Computed values

Task: estimate the AM05 result for Mg₂Sc(101̄0) [P6₃/mmc] (thickness t = 5.5 Å).
Answer: work function 2.76 eV

Q: What does r2SCAN give for C11b NbSi₂(001) (thickness t = 12.2 Å)?
A: The work function is 4.21 eV.
Measurements on NbSi2 (P6222) find a work function of 4.34 eV.

Q: What does LDA give for epsilon-FeSi-type NiSi(001) (thickness t = 6.7 Å) (remark: doubtful: it includes the strain energy of another functional's geometry)?
A: The E_surf is 1.40 J/m2.

Q: What does PBEsol give for a neutral vacant hydrogen site (Va_H) (next to 1 Ca, 1 H and 2 Mg) in CaMg₃H₈ [Immm] (24-site supercell)?
A: The total spin moment per cell is 1 Bohr magnetons and the maximum atom-resolved spin moment is 0.071 Bohr magnetons.

Task: estimate the PBE result for K₂Pb₂PSb(112̄0) [P3m1] (thickness t = 8.9 Å).
Answer: E_surf 0.32 J/m2

Q: What does HSE06@PBE give for GaAl₅P₂As₄ [Cm]?
A: The computed width of the largest electronic gap close to EF is 2.067 eV and the computed E_gap (HOMO-LUMO) is 2.067 eV.

Q: What does PBE give for the (11-20) surface of Pd2SeTe [P-6m2] (4.1 Å film)?
A: The work function is 4.50 eV.

Q: What does PBE+D3(BJ) give for LaIn₃ [Pm3̄m]?
A: The density of electronic states g(E) within roughly 0.2 eV on either side of the Fermi level is 0.565 states/eV per atom.

Task: estimate the HSE06+D3(BJ)-ATM result for a neutral vacant gallium site (Va_Ga) (site 1 of 3) in Ga₃AlO₆ [Cm] (30-site supercell).
Answer: computed width of the largest electronic gap close to EF 2.996 eV, computed E_gap (HOMO-LUMO) 0.721 eV, total spin moment per cell 3 Bohr magnetons and maximum atom-resolved spin moment 0.677 Bohr magnetons
In experiments on Al0.5Ga1.5O3 (alloy, monoclinic beta, C2/m), the band gap is 5.15 eV (film, XPS energy loss onset).

Q: What does PBE give for B4 MgO(101̄0) (thickness t = 5.7 Å)?
A: The E_vac − E_CBM is 2.57 eV.
Experimentally, MgO (Fm-3m) has an electron affinity of 1 eV.

Task: estimate the LDA result for In substituting for Ag (site 1 of 2) in 4H-Ag [P63/mmc] (1 in 36) (remark: doubtful).
Answer: density of electronic states g(E) within roughly 0.4 eV on either side of the Fermi level 0.235 states/eV per atom

Q: What does r2SCAN give for α-quartz GeO₂ [P3₂21]?
A: The V/N is 13.6 Å³ per atom.
As measured, it has a volume of 13.53 Å³/atom (diffraction).

Task: estimate the PBE result for the neutral carbon self-interstitial (Cᵢ) in TaSi₃C₄ [P3m1] (32-site supercell).
Answer: density of electronic states g(E) within roughly 0.4 eV on either side of the Fermi level 0.195 states/eV per atom

Q: What does rev-vdW-DF2 give for a sheet of CdTeMoO6 [P-421m] (2 layers)?
A: The computed band gap is 3.04 eV.
Measurements on bulk CdTeMoO6 (tetragonal, P-421m) find a band gap of 3.59 eV.

Task: estimate the PBEsol result for ZrGe₃O₈ [P2/m].
Answer: V/N 10.3 Å³ per atom

Q: What does PBE give for tellurium-site sulfur (S_Te) (site 2 of 6) in a sheet of Bi₂InSbTe₆ (1/12 substitution) (remark: doubtful)?
A: The E_vac − E_CBM is 4.68 eV.